Calculated properties

Within DFT (PBE), HfTiO4 (space group P-4m2) is found to have a cell volume per atom of 10.8 Å^3/atom.

Within DFT (PBE), chalcopyrite AgGaS2 (+1% (001) biaxial strain) is found to have a cell volume per atom of 22.2 Å^3/atom. In the lab, unstrained AgGaS2 (I-42d) shows a volume of 21.15 Å³/atom (diffraction).

Hg2MgTe3 (space group Imm2) was studied in PET-OMat-S (machine-learned potential), where its bulk modulus K equals 32 GPa.

SrGeCO (space group P3m1) was studied in DFT (r2SCAN), where its cell volume per atom equals 19.1 Å^3/atom.

Nb5P6 (space group P6_3/mcm) was studied in PET-OMat-S (machine-learned potential), where its cell volume per atom equals 17.2 Å^3/atom.

CoPdNi (space group P3m1) was studied in DFT (PBEsol), where its enthalpy of formation equals 0.08 eV atom⁻¹.

Sn5CdO6 (space group Pmm2) was studied in DFT-LDA, where its theoretical electronic band gap equals 0.00 eV.

Al5P4As (space group I-4) (-2% (001) biaxial strain) was studied in DFT (PBEsol), where its εs equals 10.7.